Simulation summary

## trigonal Ni<sub>2</sub>Co<sub>3</sub>Te<sub>8</sub> in P-3m1
r²SCAN results
modulus of rigidity (G): 35 GPa
modulus of elasticity in tension: 89 GPa

## triclinic Ag<sub>16</sub>Cd<sub>8</sub>Ge<sub>7</sub>SeS<sub>32</sub> in P1, no spin
r2SCANh results
V/N: 23 A^3/atom

## kyanite (Al<sub>2</sub>SiO<sub>5</sub>), point defect Cl<sub>i</sub>
the study of a defect (r2SCAN, against HSE06's band edges) results
ΔH<sub>f</sub> of the defect at E<sub>F</sub> = E<sub>VBM</sub> + E<sub>g</sub>/2 in its most favorable growth limit: 8.62 eV
chlorine interstitial defect formation energy relative to the pure element, with the Fermi level at midgap: 7.42 eV

## orthorhombic Ag<sub>2</sub>SiSe<sub>3</sub> in Cmc2<sub>1</sub>, point defect H<sub>i</sub>
the study of a defect (r2SCAN+rVV10, against HSE06's band edges) results
ΔH<sub>f</sub> of the defect at E<sub>F</sub> = E<sub>VBM</sub> + E<sub>g</sub>/2 in its most favorable growth limit: 1.24 eV

## tetragonal SrBe<sub>2</sub>N<sub>2</sub> in I4/mcm
HSE06 results
V/N: 12 A^3/atom
measured: volume = 11.93 Å³/atom (diffraction)

## (0001)-oriented hexagonal W<sub>4</sub>Pt<sub>2</sub>C<sub>3</sub> surface in P6<sub>3</sub>/mmc
r²SCAN results
surface formation energy: 1.5 J m⁻²

## Ti2Mo2Tc in R-3m
r²SCAN results
formation energy per atom: -0.3 eV atom⁻¹

## breyite (CaSiO3) in P-1
r²SCAN results
elongation of the equilibrium morphology: 1.25
flatness of the equilibrium crystal shape: 1.5
proportion of the equilibrium particle surface occupied by the dominant facet type: 44 %
area-averaged γ of the equilibrium crystal shape (ECS): 0.68 J m⁻²
formation energy at a particle size of 5 nm: -3.184 eV atom⁻¹
equilibrium morphology sphericity: 0.79

## orthorhombic CsSrI<sub>3</sub> in Cmcm
an estimate of Ce³⁺'s light (r2SCAN+U ΔSCF and a learned potential's force constants, scaled to measurement) results
predicted energy of the 5d–4f luminescence of Ce³⁺: 3.08 eV

## orthorhombic ZnO in Immm
HSE06 results
calculated band gap: 2.1 eV
measured: ZnO (wurtzite, P63mc): band gap = 3.4 eV (300 K)

## (102)-oriented tetragonal MoZn<sub>4</sub>In<sub>7</sub>Sn<sub>4</sub>Sb<sub>16</sub> surface in P-4
r2SCAN+rVV10 results
surface formation energy: 0.6 J m⁻²

## monoclinic Mn<sub>4</sub>Al<sub>5</sub>Si<sub>3</sub> in Cm
r²SCAN results
bulk modulus K: 172 GPa

## (011)-oriented monoclinic Cu<sub>2</sub>CdGe<sub>3</sub>S<sub>8</sub> surface in P2
r²SCAN results
remark: may be polar
surface formation energy: 0.5 J m⁻²

## tetragonal Hf<sub>2</sub>Os<sub>3</sub>Al<sub>2</sub> in I4/mmm
r²SCAN results
V/N: 16 A^3/atom

## orthorhombic BaAlON in Cmce
r2SCAN+rVV10 results
bulk modulus K: 91 GPa

## Zn2Sc3In5Sn2O18 in P3
r²SCAN results
modulus of rigidity (G): 75 GPa
modulus of elasticity in tension: 198 GPa